ordered W0.5Mo0.5S2 [P-6m2, no. 187], biaxially strained by +3% in the (0001) plane; DFT-PBEsol; computed lowest direct bandgap 1.236 eV [measured: unstrained W0.5Mo0.5S2 (alloy, P63/mmc): smallest direct gap = 1.92 eV (80 K, reflectance)]
rock-salt AgCl [Fm-3m, no. 225], starting from the halite prototype; HSE06@PBE; computed electronic band gap 2.3 eV [measured: band gap = 3.0 eV]
ordered GeS0.75Te0.25 [R-3m, no. 166]; PET-OMAD-S (machine-learned potential) (remark: without LO-TO splitting); ω_max(Γ) 243 cm^-1
TiO2(B), +2% [010] uniaxial strain, lateral dimensions fixed; GFN1-xTB (tight binding); strain energy Es 2.974 meV/atom; uniaxial normal stress (compression negative) 4.343 GPa
WMoSSe3 [P3m1], +3% shear strain between [1-100] and [11-20]; GW (G0W0@LDA) (remark: doubtful); computed lowest direct bandgap 1.268 eV
IrCo5 [Amm2, no. 38], biaxially strained by +2% in the (100) plane; DFT-PBE; net spin moment 1.4 μB per atom
ZrTiVN [P-6m2, no. 187]; WC; DOS within ~0.2 eV of EF 1.142 states/eV per atom
Ga5AlN6 [R3, no. 146], biaxially strained by -2.4% in the (0001) plane; DFT (LDA); electron effective mass 0.22 m_0